Formula; Space group; Case; Theory; Remark; Result; experimental value
BaPd3Ga2; P6/mmm; -; AM05; -; density of electronic states g(E) within roughly 0.2 eV on either side of the Fermi level 0.246 states/eV per atom; -
AgZnPO4; I-4; +0.8% biaxial strain in the (001) plane; DFT (PBEsol); without LO-TO splitting; ω_max(Γ) 988 1/cm; -
Rh2Cu; I4/mmm; -; HSE06 hybrid DFT; -; "density of electronic states g(E) within roughly 0.2 eV on either side of the Fermi level 0.892 states/eV per atom; average Fermi velocity 4.147 10⁵ m/s"; -
Ti2IrNi3; R-3m; -; SOGGA11; -; theoretical band gap E_g 0.00 eV; -
Co2Al2Si; P-3m1; uniaxial strain ∥ [0001]: -2%; r2SCAN meta-GGA; -; mean atomic volume 12.5 Å³/atom; -
ordered FrCs3Te1.5Se0.5; Fmm2; -; DFT (PBEsol); -; static dielectric constant 6.5; -
PdGe2; Pnnm; -; DFT (PBEsol); -; min. optical phonon freq. at Γ (imag. as negative) 53.72 1/cm; -
SnCdSeTe; P4mm; -; optB88-vdW; -; theoretical band gap E_g 0.00 eV; -
TaNb2AsSb2; Imm2; -; PET-OMAD-S (machine-learned potential); -; min. optical phonon freq. at Γ (imag. as negative) 38.94 1/cm; -
KClF6; R-3; -; DFT (PBEsol); -; "ε_∞ (isotropic average) 2.445; orientationally averaged refractive index in the long-wavelength limit 1.564; optical birefringence (extraordinary minus ordinary) 0.040"; -
Na3AuI2; I4/mmm; -; HSE06 hybrid DFT; -; Debye temperature derived from elastic moduli 144.2 K; -
Au2MgSiSe2Te2; C2; -; DFT (PBEsol); -; "crystal density 6.813 g/cm^3; mean nearest-neighbour distance 2.469 Å; lattice parameter a 13.61 Å; lattice parameter b 4.964 Å; unit-cell edge length c 6.746 Å; angle between the a and c axes of the conventional cell 113.2 deg"; -
ordered NaMg0.5Zn0.5Sb0.25As0.75; Fmm2; -; HSE06 hybrid DFT; -; formation enthalpy -0.47 eV atom⁻¹; -
MgHfRuRh; F-43m; -; DFT (PBEsol); -; formation enthalpy -0.57 eV atom⁻¹; -
AgHg2AlS4; I-42m; -; HSE06 hybrid DFT; without LO-TO splitting; ω_max(Γ) 423 1/cm; -
L10 NiPt; P4/mmm; -; PET-OMat-S (machine-learned potential); -; min. optical phonon freq. at Γ (imag. as negative) 172.7 1/cm; -
RbVBr6; C2/m; -; DFT (PBEsol); without LO-TO splitting; ω_max(Γ) 224 1/cm; -
BaZnAg2Ga; I4mm; -; r2SCAN meta-GGA; -; "density of electronic states g(E) within roughly 0.4 eV on either side of the Fermi level 0.495 states/eV per atom; Γ-point frequency of the computational cell's topmost phonon branch 160.2 1/cm; mixing enthalpy with respect to I4mm BaZn3Ga and I4mm BaAg3Ga 1.210 meV per atom"; -
CdI2-type SiS2; P-3m1; uniaxial strain ∥ [11-20]: +0.75%; N12; -; theoretical E_g^dir 2.135 eV; -
CaZrTeO6; P312; -; HISS+SOC; -; theoretical E_g^dir 5.686 eV; -
BiTeF; P6_3mc; (0001) biaxial strain, ε = +2%; r2SCAN meta-GGA; -; "total energy per atom referenced to zero strain 5.472 meV per atom; mean in-plane stress σ_∥ (positive = tensile) 1.527 GPa"; -
CaCl2-type GeO2; Pnnm; at 4.5 GPa; HSE06 hybrid DFT; -; mean atomic volume 9.1 Å³/atom; GeO2 (P42/mnm) at ambient pressure: volume = 9.21 Å³/atom (diffraction)
Ba2LaNbO6; I4/m; +1.6% [100] uniaxial strain, lateral dimensions fixed; DFT (PBEsol); -; min. optical phonon freq. at Γ (imag. as negative) -68.10 1/cm; -
Ti2N2S; I4/mmm; -; HSE06 hybrid DFT; -; "theoretical E_g^dir 1.152 eV; harmonic mean of the directional hole effective masses 0.499 m_0; VRH shear modulus G 42.92 GPa; VRH Young's modulus 117.8 GPa; stiffness matrix element C11 205.4 GPa; stiffness matrix element C12 143.5 GPa"; -